Compound; Space group; Case; experiment; Functional; Remark; Average volume per atom [Å³ per atom]
GePb2Te3; P-3m1; at a pressure of 2 GPa; -; DFT-PBEsol; -; 30
3R-copper indium oxide; -; under uniaxial strain of +0.75% in the [11-20] direction; unstrained CuInO2 (R-3m): volume = 13.60 Å³/atom (diffraction); HISS; -; 14
Ga2Al3P4As; Imm2; -; -; SevenNet-0 (machine-learned potential); -; 21
MgFePt2; P4/mmm; -0.5% biaxial strain in the (001) plane; -; rVV10; -; 15
VNi5; P-1; -; -; HISS; -; 11
HfScCoNi; Amm2; -; -; DFT-PBEsol; -; 15
Na2BaS2; P-3m1; -; -; DFT (r2SCAN); -; 27
InGa2AlSb4; Amm2; -; -; DFT (LDA); -; 29
lanthanum trialuminide; Pmmn; -; -; PET-OMAD-S (machine-learned potential); -; 21
NbRhGe; F-43m; under uniaxial strain of +1.5% in the [110] direction; -; DFT (LDA); -; 17
Sr4OSe3; Pmmm; -; -; r2SCAN+D3(BJ); -; 27
La3InCu4O8; R-3m; -; -; PET-OMAD-S (machine-learned potential); -; 17
FrIrF6; R-3; -; -; DFT-PBEsol; doubtful: two programs disagree under PBEsol; 19
Al4P3As; P-4m2; -0.8% uniaxial strain along [100]; -; GFN1-xTB (tight binding); -; 21
Hf4Ni; I4/m; at a pressure of 6 GPa; -; DFT-PBEsol; -; 18
MgTa2O5; Cmcm; -; -; CHGNet 0.3.0 (machine-learned potential); doubtful: it relaxed to a cell whose proportions differ from the given one's by over 8%; 14